Calculated properties

Formula & Symmetry & Case & experiment & Functional & Remark & Result \\
\hline
Heusler InNi2Mn & - & - & a = 6.07 Å (Cu2MnAl type) & GGA-PBE & - & lattice constant a 6.063 Å; density 8.559 g/cm3; avg. NN distance rNN 2.625 Å; average distance between Mn and its 8 nearest neighbours 2.625 Å \\
WNbS4 & P-6m2 & substitutional Sc impurity at the Nb site, 1 in every 4 substituted & - & PBE+D3(BJ) & - & lattice constant a 3.249 Å; cell parameter along the c axis 12.02 Å; mean distance between the dopant and its 6 nearest neighbours 2.506 Å; atomic volume change ΔΩ/Ω0 1.604 % \\
thallium gallium ditelluride & I4/mcm & - & a = 8.43, c = 6.858 Å (TlSe type, 298 K, X-ray powder diffraction) & r²SCAN & - & lattice constant a 8.591 Å; cell parameter along the c axis 6.886 Å \\
Al2Ga3ScN6 & Cm & - & - & GGA-PBE & - & lattice constant a 11.80 Å; lattice constant b 3.235 Å; cell parameter along the c axis 7.682 Å \\
SiSn & Pmma & - & - & GGA-PBE & - & lattice constant a 4.209 Å; lattice constant b 4.298 Å; cell parameter along the c axis 6.127 Å \\
marcasite-type ruthenium diantimonide & - & substitutional Cu impurity at the Ru site, 1 in every 8 substituted & - & GGA-PBE & - & lattice constant a 5.987 Å; lattice constant b 6.733 Å; cell parameter along the c axis 3.285 Å; mean distance between the dopant and its 6 nearest neighbours 2.701 Å; atomic volume change ΔΩ/Ω0 0.978 % \\
GeSiN2O & Cm & Ga substituting for Si, 1 in 6 & - & GGA-PBE & - & lattice constant a 5.729 Å; lattice constant b 9.273 Å; cell parameter along the c axis 5.087 Å; mean distance between the dopant and its 4 nearest neighbours 1.890 Å; atomic volume change ΔΩ/Ω0 3.267 % \\
Ga4Se3S & P3m1 & substitutional Si impurity at the Ga site (site 3 of 4), 1 in every 16 substituted & - & PBE+D3(BJ) & - & lattice constant a 3.741 Å; cell parameter along the c axis 15.72 Å; mean distance between the dopant and its 4 nearest neighbours 2.392 Å; atomic volume change ΔΩ/Ω0 -0.647 % \\
FeNaN & Cmc21 & at a (10-10) biaxial strain of -1%, indices referred to the ordered structure's axes & - & GGA-PBE & - & lattice constant a 2.978 Å; lattice constant b 5.243 Å; cell parameter along the c axis 9.773 Å \\
AlGa2In3P6 & P3m1 & - & - & GGA-PBE & - & lattice constant a 4.052 Å; cell parameter along the c axis 19.91 Å \\
Ti2CN & R-3m & substitutional P impurity at the N site, 14.3% P doping & - & GGA-PBEsol & - & lattice constant a 3.044 Å; cell parameter along the c axis 14.94 Å; mean distance between the dopant and its 6 nearest neighbours 2.300 Å; atomic volume change ΔΩ/Ω0 4.071 % \\
tiemannite (mercury(II) selenide) & - & substitutional Cl impurity at the Se site, 1 in every 16 substituted & - & r²SCAN & - & lattice constant a 6.211 Å; mean distance between the dopant and its 4 nearest neighbours 2.942 Å; atomic volume change ΔΩ/Ω0 1.344 % \\
FeNi3 & I4/mmm & substitutional Zn impurity at the Fe site, 12.5% Zn doping & - & GGA-PBE & - & lattice constant a 3.547 Å; cell parameter along the c axis 7.084 Å; mean distance between the dopant and its 12 nearest neighbours 2.532 Å; atomic volume change ΔΩ/Ω0 0.389 % \\
IrMn3N & R-3m & - & - & GGA-PBE & not the ground state & lattice constant a 5.517 Å; cell parameter along the c axis 6.760 Å; density 10.37 g/cm3; avg. NN distance rNN 2.112 Å; average distance between Ir and its 12 nearest neighbours 2.759 Å \\
alpha-GeSe & Pnma & - & a = 10.833, b = 3.836, c = 4.395 Å (orthorhombic alpha-GeSe, single crystal, 250.7 K, Pnma setting, single-crystal XRD, on the paper's own axes), density = 5.52 g/cm³ (orthorhombic) & rev-vdW-DF2 & - & lattice constant a 11.07 Å; lattice constant b 3.898 Å; cell parameter along the c axis 4.372 Å; density 5.336 g/cm3; avg. NN distance rNN 2.584 Å; average interlayer spacing 5.537 Å \\
Ga2Sc2Mg & P4/mbm & substitutional Pb impurity at the Mg site, 1 in every 6 substituted & - & GGA-PBEsol & - & lattice constant a 7.205 Å; cell parameter along the c axis 3.747 Å; mean distance between the dopant and its 4 nearest neighbours 2.967 Å; atomic volume change ΔΩ/Ω0 0.276 % \\